First-principles data

orthorhombic BaH₂ was studied in r2SCAN meta-GGA, where its a equals 6.792 Å, its lattice parameter b equals 4.146 Å, its lattice constant c equals 7.852 Å, its crystallographic density Dx equals 4.185 g/cm³, its average nearest-neighbor distance equals 2.665 Å and its minimum distance between any two atoms equals 2.599 Å. Experiment gives it a = 6.782, b = 4.16, c = 7.843 Å (orthorhombic cotunnite-type, 298 K, Pnma setting, neutron powder diffraction, on the paper's own axes) and a density of 4.15 g/cm³ (distorted PbCl2 type). C-site P (PC) (next to 6 Mo) in Mo₃NbC₂N₂ [No. 156] (1 out of 8) was studied in r2SCAN meta-GGA, where its a equals 2.930 Å, its lattice constant c equals 11.54 Å, its doped-site bond distance d_avg, averaged over the 6 nearest neighbours equals 2.337 Å and its relative change in volume per atom equals 2.797 %. Within r2SCAN+rVV10, Pt-site Sb (Sb_Pt) in PtVS₄ [No. 164] (1 out of 4) is found to have an a of 3.463 Å, a lattice constant c of 10.78 Å, a doped-site bond distance d_avg, averaged over the 6 nearest neighbours of 2.498 Å and a relative change in volume per atom of 1.077 %. In₄Te₂SeS [No. 6] was studied in PBE+D3(BJ), where its a equals 7.122 Å, its lattice parameter b equals 4.159 Å, its lattice constant c equals 8.949 Å, its crystallographic density Dx equals 5.426 g/cm³, its average nearest-neighbor distance equals 2.670 Å and its ∠(a, c) of the conventional cell equals 107.6 °. Within r2SCAN+D3(BJ), SnZrHfSe₆ [No. 156] is found to have an a of 3.785 Å and a lattice constant c of 18.61 Å. AuBr [P42/ncm] was studied in PBE+D3(BJ), where its a equals 4.188 Å, its lattice constant c equals 12.41 Å, its crystallographic density Dx equals 8.448 g/cm³, its average nearest-neighbor distance equals 2.492 Å and its average interlayer distance d equals 6.207 Å. When AuBr (P42/ncm) is measured, a = 4.296, c = 12.146 Å (diffraction). When AuBr (phase not stated) is measured, the density is 7.9 g/cm³. ZnO [No. 136] was studied in DFT (PBEsol), where its a equals 5.513 Å and its lattice constant c equals 3.245 Å. Within DFT-LDA, Mg-site Sn (SnMg) in ZnMg₂O₃ [No. 164] (+1.2% (0001) biaxial strain ({111} of the parent cubic lattice), 1 out of 8 replaced) is found to have an a of 2.998 Å, a lattice constant c of 7.440 Å, a doped-site bond distance d_avg, averaged over the 6 nearest neighbours of 2.285 Å and a relative change in volume per atom of 3.702 %. In substituting for Zn (site 5 of 6) in CdZn3O4 [Cm] (1 in 12) was studied in DFT (PBE), where its a equals 12.45 Å, its lattice parameter b equals 3.376 Å, its lattice constant c equals 11.82 Å, its doped-site bond distance d_avg, averaged over the 4 nearest neighbours equals 2.112 Å and its relative change in volume per atom equals 2.207 %. Within DFT (PBEsol), orthorhombic tridymite (SiO₂) [No. 20] is found to have an a of 4.982 Å, a lattice parameter b of 8.841 Å, a lattice constant c of 8.311 Å, a crystallographic density Dx of 2.180 g/cm³, an average nearest-neighbor distance of 1.615 Å and a minimum distance between any two atoms of 1.610 Å. Measurements on it find a = 5.034, b = 8.755, c = 8.212 Å (diffraction, on the paper's own axes) and a density of 2.26 g/cm³ (α-tridymite, natural mineral). Within DFT (PBEsol), N-site C (CN) (next to 4 Nb and 2 Ta) in ordered Ta₀.₅Nb₀.₅N [No. 25] (dopant: C, 25%) is found to have an a of 2.855 Å, a lattice parameter b of 2.952 Å, a lattice constant c of 5.120 Å, a doped-site bond distance d_avg, averaged over the 6 nearest neighbours of 2.219 Å and a relative change in volume per atom of 1.255 %. Ge-site Cu (CuGe) in GeMgSSe [No. 25] (1 out of 8) was studied in DFT (PBE), where its a equals 3.852 Å, its lattice parameter b equals 5.384 Å, its lattice constant c equals 3.949 Å, its doped-site bond distance d_avg, averaged over the 6 nearest neighbours equals 2.789 Å and its relative change in volume per atom equals -1.400 %.